DFT results

Q: What does BLYP give for cubic indium arsenide (F-43m)?
A: The lattice constant a is 6.315 Å.
Experimentally, it has a = 6.058 Å (cubic).

Q: What does vdW-DF3-opt2 give for delafossite CuGaO2 (R-3m)?
A: The lattice constant a is 2.993 Å and the lattice constant c is 17.241 Å.
When CuGaO2 (R-3m) is measured, a = 3.028, c = 17.112 Å (diffraction).